## ordered Ga0.5Al0.5P (space group R3m), at 6 GPa
PBEsol+SOC results
remark: doubtful: the k-points may have missed a band edge, or a crossing of bands
electron effective mass m*: 0.35 m₀

## CdZnTe2 (space group R3m)
WC results
theoretical bandgap energy: 0.67 eV

## ordered Sn0.25Si0.75O2 (space group C2/m), -2% biaxial strain in the (010) plane
rigid-ion Morse (force field) results
E_strain: 11.36 meV/atom
mean in-plane stress (negative in compression): -10.25 GPa

## GaTaCGe (space group P3m1)
MACE-MPA-0 (machine-learned potential) results
volume per atom: 16.8 Å³/atom

## TaMn2 (space group P63/mmc), +1.6% biaxial strain in the (0001) plane
WC results
mean density of states in a window of roughly ±0.4 eV centred on EF: 1.447 states/eV per atom

## Al3P2As (space group Imm2), on the lattice of Ga3P2As
PBEsol results
total (electronic + ionic) dielectric constant: 10.8

## Pt3Sb2Se2 (space group I213)
MACE-MPA-0 (machine-learned potential) results
remark: without LO-TO splitting
ω_max(Γ): 210 cm^-1

## NaLi2Sc3N3Cl3 (space group Cm), +1.2% biaxial strain in the (010) plane
r2SCAN+rVV10 results
E_strain: 1.867 meV/atom
mean in-plane stress (negative in compression): 1.660 GPa

## TaW2B6 (space group P6/mmm)
MACE-MPA-0 (machine-learned potential) results
heat of formation: -0.27 eV atom⁻¹

## PbSi2CGe2 (space group P3m1)
PBE results
remark: doubtful: the cells may differ in a second way, such as a distortion that only some of them made, so their differences needn't come from the stated change
heat of formation: 0.30 eV atom⁻¹

## Ta2CrN3 (space group P-6m2), at 4 GPa
PBE results
mean density of states in a window of roughly ±0.2 eV centred on EF: 0.458 states/eV per atom

## gallium(II) sulfide (GaS) (space group P-6m2), on the lattice of GaSe
PBE+D3(BJ) results
remark: without LO-TO splitting
ω_max(Γ): 323 cm^-1
measured: unstrained GaS (layered hexagonal, P63/mmc): highest zone-centre phonon 359 cm⁻¹ (Raman spectroscopy)

## ScNiBi (space group F-43m), on the lattice of ScNiSb
LDA results
GH: 76.43 GPa
aggregate Young's modulus Y (VRH): 197.0 GPa
elastic modulus C11: 269.3 GPa
elastic modulus C12: 98.16 GPa
elastic modulus C44: 70.88 GPa

## Pt (space group Fm-3m), -1.5% biaxial strain in the (001) plane
rev-vdW-DF2 results
volume per atom: 15.3 Å³/atom
measured: unstrained Pt (Fm-3m): volume 15.09 Å³/atom (diffraction)

## Sr3Ti2SnO9 (space group P4/mmm)
optB88-vdW results
harmonic average of the effective mass of holes over crystal directions: 1.244 m₀

## C15 HfZn2 (space group Fd-3m)
WC results
volume per atom: 15.7 Å³/atom
measured: volume 16.34 Å³/atom (diffraction)

## NbTiN (space group Pmn21)
PBE results
heat of formation: -1.14 eV atom⁻¹

## ordered In0.2Ga0.4Al0.4Sb (space group Imm2), at 2 GPa
PBEsol results
unit-cell parameter a: 4.344 Å
lattice constant b: 4.349 Å
unit-cell parameter c: 30.66 Å
crystal density: 5.258 g/cm^3
average nearest-neighbor distance: 2.645 Å
smallest first-neighbour distance of aluminum: 2.636 Å

## TiZrO4 (space group Cmmm)
PBEsol results
harmonic average of the effective mass of holes over crystal directions: 1.994 m₀

## Ag2CdSn (space group P3m1)
PBE results
volume per atom: 21.6 Å³/atom

## HfWO5 (space group Pmc21)
r²SCAN results
remark: doubtful
harmonic average of the effective mass of holes over crystal directions: 5.409 m₀

## paraelectric LN
RPBE results
electron effective mass m*: 0.60 m₀

## YIn4N5 (space group R-3m)
PBEsol results
volume per atom: 12.9 Å³/atom

## WSTe, sheet
PBE results
heat of formation: -0.37 eV atom⁻¹